First-principles data

hexagonal MoS2 (space group P6_3/mmc, no. 194), 2H polytype; optB88-vdW; lattice constant a 3.194 Å; lattice parameter c 12.476 Å
rutile-phase TiO2 doped substitutionally with 1 Sc in place of Ti and interstitially with 1 H per 8 formula units, lowest arrangement found, stress-free, space group P1, the ideal rutile cell's axes a ≤ b; GGA-PBEsol (remark: not checked against measurements); lattice constant a 4.571 Å; cell length b 4.697 Å; lattice parameter c 2.982 Å; volume per formula unit 32.00 Å^3; largest cell-angle deviation Δθ_max from 90° 1.6 deg
zb-AlN:Sc with Sc on 58.3% of cation sites, stress-free, one quasi-random Sc28Al20N48 cell; r²SCAN; a 4.663 Å
polar o-HfO2 with 6.25% of the cations replaced by Gd and 1.56% of the O sites left vacant as compensation, (111) film at +2% biaxial strain, one quasi-random Hf30Gd2O63 cell; DFT-LDA (remark: not checked against measurements); a 5.237 Å; b-axis length 5.039 Å; lattice constant c 5.063 Å
L12 Pd3Pb; r²SCAN; lattice constant a 4.072 Å [experimental value: a = 4.036 Å (single crystal, powder X-ray diffraction)]
layered hexagonal AlN co-doped with 16.7 cat% Mg and 8.33 cat% Ta, held flat, clamped to the wurtzite phase's (0001) plane at 0% biaxial strain, one quasi-random Al36Mg8Ta4N48 cell; DFT-LDA (remark: not checked against measurements); a 3.163 Å; lattice constant c 4.377 Å
layered hexagonal (held flat) AlN with Be on 16.7% of the cation sites and Hf on 16.7% of the cation sites, stress-free, one quasi-random Al32Be8Hf8N48 cell; r²SCAN (remark: not checked against measurements); a 3.310 Å; lattice constant c 4.329 Å
Sc-doped wurtzite AlN (33.3% of cations replaced), dopants in full columns along [0001], stress-free, Al32Sc16N48 cell; HSE; a 3.261 Å; lattice constant c 5.006 Å
layered perovskite Sr2TiO4 (Ruddlesden-Popper type) with Ca occupying 2 of the Sr sites in every 4 formula units, lowest arrangement found, stress-free, space group Cm, the ideal Ruddlesden-Popper cell's axes a ≤ b; r²SCAN+rVV10 (remark: not checked against measurements; its symmetry isn't settled); lattice constant a 3.867 Å; cell length b 3.869 Å; lattice parameter c 12.353 Å; volume per formula unit 92.40 Å^3; average inter-octahedral bond angle at the shared anions 175.5 deg
anatase TiO2:Al (2 Al replacing Ti, 1 O vacancy, 8-formula-unit cell), lowest arrangement found, (001) film at 0% biaxial strain, space group P-1, the ideal anatase cell's axes a ≤ b; DFT-LDA (remark: not checked against measurements; the anatase cell is partly reconstructed; its symmetry isn't settled); lattice constant a 3.392 Å; cell length b 3.578 Å; lattice parameter c 10.212 Å; volume per formula unit 30.12 Å^3; largest cell-angle deviation Δθ_max from 90° 13.0 deg
rocksalt-structured ZnO with substitutional Ca at a cation fraction of 25%, stress-free, one quasi-random Zn36Ca12O48 cell; r²SCAN+rVV10 (remark: not checked against measurements); a 4.391 Å
layered hexagonal AlN co-doped with 4.17 cat% Mg and 4.17 cat% Si, held flat, stress-free, one quasi-random Al44Mg2Si2N48 cell; r²SCAN (remark: not checked against measurements); a 3.295 Å; lattice constant c 4.141 Å
perovskite CaHfO3, (001) film at -1% biaxial strain, space group P21/m, pseudocubic axes a ≤ b; GGA-PBEsol (remark: not checked against measurements); lattice constant a 3.935 Å; cell length b 3.935 Å; lattice parameter c 4.003 Å; volume per formula unit 61.93 Å^3; average inter-octahedral bond angle at the shared anions 145.3 deg; largest cell-angle deviation Δθ_max from 90° 1.9 deg
polar orthorhombic (Pca21) ZrO2 with Al on 3.12% of the cation sites and Ta on 3.12% of the cation sites, stress-free, one quasi-random Zr30AlTaO64 cell; DFT-LDA (remark: not checked against measurements); a 5.209 Å; b-axis length 4.998 Å; lattice constant c 5.018 Å
zb-AlN:Cr with Cr on 41.7% of cation sites, stress-free, one quasi-random Al28Cr20N48 cell; r²SCAN+rVV10 (remark: not checked against measurements; an electronic state is unsure); a 4.410 Å
GaN, layered hexagonal, buckling suppressed by constraint, Er dopant on 16.7% of cation sites, stress-free, one quasi-random Ga40Er8N48 cell; r²SCAN (remark: not checked against measurements); a 3.416 Å; lattice constant c 4.766 Å